Simulation summary

We ran optB86b-vdW on trigonal SbS (space group P-3m1) and found that its ΔE_f is -0.2 eV/atom.

When HoBiS3 (space group R3c) is calculated with r2SCAN meta-GGA, the ΔE_f is -1.4 eV/atom.

When Ca3Ni4Si4 (space group I-43m) is calculated with r2SCAN meta-GGA, the ΔE_f is -0.6 eV/atom.

We ran r2SCANh on orthorhombic Bi2SiO5 (space group Cmc21) and found that its ΔE_f is -2.0 eV/atom.

We ran r2SCAN+rVV10 on monoclinic CaGeTe2 (space group Pm) and found that its ΔE_f is -0.9 eV/atom.

We ran r2SCAN+rVV10 on monoclinic Nb2O2(Se2O5)(SeO3)2 (space group Pc) and found that its ΔE_f is -1.6 eV/atom.

Experiment gives BaZrO3 (Pm-3m) a formation enthalpy of -1780 kJ/mol (298 K, Barin's thermochemical tables). When cubic BaZrO3 is calculated with HSEsol, the ΔE_f is -3.5 eV/atom.

Measurements on La2O3 (A-type, P-3m1) find a formation enthalpy of -1793.7 kJ/mol (298 K). We ran r2SCAN meta-GGA on triclinic La2O3 (space group P1) (spin-unpolarized) and found that its ΔE_f is -3.6 eV/atom.

When triclinic Ag5Au4Sn (space group P-1) is calculated with r2SCAN meta-GGA, the ΔE_f is -0.1 eV/atom.

When trigonal NbV5 (space group P-3m1) is calculated with r2SCAN meta-GGA, the ΔE_f is 0.0 eV/atom.

We ran r2SCAN meta-GGA on rhombohedral Hf4N3 (space group R-3m) and found that its ΔE_f is -1.7 eV/atom.

We ran r2SCAN meta-GGA on cubic Tb4FeGa12 (space group Im-3m) and found that its ΔE_f is -0.6 eV/atom.

We ran r2SCAN+rVV10 on triclinic ordered Hf0.25Zr0.75O2 (space group P1) and found that its ΔE_f is -3.8 eV/atom.

We ran r2SCANh on rhombohedral PbNb2O6 (space group R3m) and found that its ΔE_f is -2.6 eV/atom.

We ran r2SCAN+rVV10 on orthorhombic Ga3PSe3 (space group Pmn21) and found that its ΔE_f is -0.6 eV/atom.

We ran r2SCAN meta-GGA on tetragonal Ni3Au4 (space group I4/mmm) and found that its ΔE_f is 0.1 eV/atom.

We ran r2SCAN meta-GGA on CaAu3In3 (space group Pmmn) and found that its ΔE_f is -0.5 eV/atom.

When orthorhombic BaCu2O4 (space group Cmmm) is calculated with r2SCAN+U, the ΔE_f is -1.4 eV/atom.

We ran r2SCAN meta-GGA on cubic NaIn (space group Fd-3m) and found that its ΔE_f is -0.3 eV/atom.

We ran r2SCAN meta-GGA on TmCd2 (space group P6/mmm) and found that its ΔE_f is -0.3 eV/atom.

We ran r2SCAN meta-GGA on tetragonal Li2EuGeSe4 (space group I-42m) and found that its ΔE_f is -1.3 eV/atom.

When monoclinic NbVO4 (space group P21/c) is calculated with r2SCAN+U, the ΔE_f is -2.8 eV/atom.

When Fe3Co4Ge (space group P4/mmm) is calculated with r2SCAN meta-GGA, the ΔE_f is -0.2 eV/atom.

When Li2SnGeS4 (space group Cm) is calculated with r2SCAN meta-GGA, the ΔE_f is -0.9 eV/atom.